Simulation summary

crystal & symmetry & theory & remark & result & lab value \\
\hline
Cu2CdHfTe4 & Pma2 & HSEsol & - & E_form -0.55 eV atom⁻¹ & - \\
AgMnSbBr6 & P312 & r2SCAN+U+rVV10 & - & E_form -0.80 eV atom⁻¹ & - \\
LiGdCl4 & I4_1/a & r2SCAN+rVV10 & - & density 3.75 g/cm^3; energy relative to competing phases 10 meV per atom; cohesive energy Ec 4.35 eV atom⁻¹ & - \\
Ba2LaGaS5 & Ima2 & r2SCAN+rVV10 & - & volume per atom 25.4 A^3/atom & - \\
Rb2AuF4 & I4/mmm & r²SCAN & - & density 5.23 g/cm^3; energy relative to competing phases 110 meV per atom; cohesive energy Ec 3.31 eV atom⁻¹; D(EF) 0.09 per eV per atom & - \\
ZrCo2Ge2 & I4/mmm & r²SCAN & - & compression modulus 177 GPa & - \\
Li2BaTa2O7 & I4/mmm & r²SCAN & - & compression modulus 119 GPa & - \\
LuMgV2O6 & Pc & r2SCAN+U & - & computed electronic band gap 0.40 eV & - \\
Li2CoSe2 & Pmma & r²SCAN & - & E_form -0.91 eV atom⁻¹ & - \\
Ba2PbCeO6 & I4/m & r²SCAN & - & density 7.25 g/cm^3; energy relative to competing phases -24 meV per atom; cohesive energy Ec 5.49 eV atom⁻¹ & - \\
TiRhAs & F-43m & r²SCAN & - & magnetization M 0.00 μB per atom & - \\
1T-platinum diselenide & - & HSE & - & computed electronic band gap 0.00 eV & PtSe2 (1T, P-3m1): band gap = 0.62 eV (film, bilayer, scanning tunneling spectroscopy) \\
Rb4Au3I7 & R3m & GGA-PBE & - & computed electronic band gap 2.99 eV & - \\
V2F5 & C2/c & r2SCAN+U & - & E_form -3.08 eV atom⁻¹ & - \\
Rh2MnSi & R-3m & r²SCAN & - & compression modulus 207 GPa & - \\
CsPd3TlPb4 & P3m1 & r²SCAN & - & volume per atom 30.2 A^3/atom & - \\
HfSeBr2 & C2/m & rev-vdW-DF2 & the crystal is unstable & energy required to release solid Br 1.49 eV per Br atom & - \\
GdScF6 & Fm-3m & r²SCAN & - & E_form -4.26 eV atom⁻¹ & - \\
K3Rh5Te10 & Cm & r²SCAN & - & density 5.70 g/cm^3; energy relative to competing phases 6 meV per atom; cohesive energy Ec 3.56 eV atom⁻¹; D(EF) 0.31 per eV per atom & - \\
MnNiP & P-62m & GGA-PBE & - & E_form -0.55 eV atom⁻¹ & - \\
lanthanum oxybromide & P2_13 & HSEsol & - & computed electronic band gap 5.82 eV & LaOBr (P4/nmm): optical gap = 5.35 eV (powder, diffuse reflectance edge) \\
CrTiO4 & I4_1/a & r2SCAN+U & - & magnetization M 0.33 μB per atom & - \\
Rb2SbBrCl4 & C2 & DD-RSH-CAM with spin-orbit coupling & - & computed electronic band gap 3.11 eV & - \\
AlVO4 & P3121 & r²SCAN & - & magnetization M 0.00 μB per atom & - \\
antifluorite diberyllium boride & Fm-3m & GGA-PBE & - & shear modulus of elasticity 113 GPa; tensile modulus 270 GPa & shear modulus = 123 GPa (ceramic, ultrasonic velocity) \\
U4Ru6Ir7 & C2/m & r²SCAN & - & density 17.74 g/cm^3; energy relative to competing phases 181 meV per atom; cohesive energy Ec 6.83 eV atom⁻¹; D(EF) 0.78 per eV per atom & - \\
Mg7NiO8 & P4/mmm & r2SCAN+U & - & volume per atom 9.3 A^3/atom & - \\
LiBaSb & P6_3/mmc & r2SCANh & - & volume per atom 32.1 A^3/atom & volume = 31.22 Å³/atom (293 K, diffraction) \\
NbIBr3 & Immm & r2SCAN+D4 & - & magnetization M 0.00 μB per atom & - \\
BaSnH3 & C2/m & HSE & - & magnetization M 0.00 μB per atom & - \\
Sr2PbTeO6 & C2/m & r²SCAN & - & magnetization M 0.00 μB per atom & - \\
CdSbS2Cl & Pnma & DD-RSH-CAM with spin-orbit coupling & - & computed Eg^dir − Eg (DD-RSH-CAM) 0.10 eV & - \\